Computed values

## Cl6Mn2Pb (P-31m, trigonal), -2% uniaxial strain along [0001]
DFT (PBEsol) results
mean transverse strain: 0.629 %

## AgCo2Cu4Ti (Pmm2, orthorhombic)
EAM (force field) results
remark: without LO-TO splitting
top optical phonon: 291 cm-1

## AlN2Ti3 (P6_3/mmc, hexagonal)
DFT (r2SCAN) results
lattice constant a: 2.981 Å
lattice constant c: 18.48 Å
density: 4.637 g/cm³
mean distance to the nearest neighbour: 2.202 Å

## BeCuHgS3 (Imm2, orthorhombic)
MACE-MPA-0 (machine-learned potential) results
remark: without LO-TO splitting
top optical phonon: 493 cm-1

## Au8NbW (P4/m, tetragonal), on the lattice of NbWPd8
DFT (PBEsol) results
density of states within about 0.2 eV of the Fermi level: 0.888 states/eV per atom

## hexagonal lanthana (P-3m1, trigonal), -1% biaxial strain in the (11-20) plane
DFT (PBEsol) results
remark: without LO-TO splitting
top optical phonon: 443 cm-1
measured: unstrained La2O3 (P-3m1): highest zone-centre phonon = 408 cm⁻¹ (single crystal, Raman spectroscopy)

## C4H5BrClN3 (P-1, triclinic), at 1 GPa
rVV10 results
lowest optical phonon at the zone centre (negative if imaginary): 55.82 cm⁻¹

## BaLa2O6Sn (R-3, rhombohedral)
MACE-MPA-0 (machine-learned potential) results
energy of formation: -2.86 eV/atom

## Ge2Pd3Pt (P-6m2, hexagonal)
PET-OMat-S (machine-learned potential) results
elastic constant C44: 40.44 GPa
Poisson's ratio (Hill average): 0.423
longitudinal speed of sound in a polycrystal: 4.030 km/s
transverse speed of sound in a polycrystal: 1.474 km/s
elastic Debye temperature: 199.9 K

## Al2Hf2Ni3Pd (P3m1, trigonal), -1.5% uniaxial strain along [11-20]
vdW-DF2 results
density of states within about 0.2 eV of the Fermi level: 0.606 states/eV per atom

## SrIrRhO6 (P312)
DFT (r2SCAN) results
net moment: 0.23 μB/atom

## CuInS2 (Fdd2), I-42d order
DFT (r2SCAN) results
lattice constant a: 7.806 Å
lattice constant b: 7.808 Å
lattice constant c: 11.13 Å
density: 4.749 g/cm³
mean distance to the nearest neighbour: 2.355 Å
measured: CuInS2 (chalcopyrite, I-42d): density = 4.75 g/cm³

## Ga2Pt2Zn (P-3m1, trigonal)
DFT (PBEsol) results
calculated band gap: 0.00 eV

## IrNb2O8Ta (Imm2, orthorhombic)
PET-OMat-S (machine-learned potential) results
volume: 12.0 Å³/atom

## Au3Mo4O12 (Im-3, cubic)
BEEF-vdW results
density of states within about 0.4 eV of the Fermi level: 0.305 states/eV per atom

## F6TlU (R-3, rhombohedral)
DFT (PBEsol) results
volume: 17.3 Å³/atom

## ordered GeS0.2Te0.8 (Imm2, orthorhombic)
DFT-LDA results
hole mass (harmonic mean over directions): 0.194 m_e

## InIrO6Sr2 (C2/m, monoclinic), -0.75% biaxial strain in the (001) plane
hybrid DFT (HSE06) results
largest spin moment on one atom: 1.276 μB

## C6H6IN (P2_1/m, monoclinic)
r2SCAN+D3(BJ) results
volume: 11.7 Å³/atom

## Mn4PbSe2Te3 (I-4m2, tetragonal), on the lattice of PbCd4Se2Te3
DFT (r2SCAN) results
mean distance to the nearest neighbour: 2.770 Å
mean distance from the Mn site to its 4 nearest neighbours: 2.748 Å

## Cu4Se6SnZr (Cm, monoclinic)
DFT (PBEsol) results
energy of formation: -0.41 eV/atom

## Hf2NbS8Sn (P2/m, monoclinic), -2% uniaxial strain along [001]
rVV10 results
volume: 22.1 Å³/atom

## MnFe3 (Fm-3m)
PBEsol+DMFT results
calculated band gap: 0.00 eV

## LiLuS2 (R-3m, rhombohedral), -3% biaxial strain in the (0001) plane
hybrid DFT (HSE06) results
strain normal to the (0001) plane: 1.557 %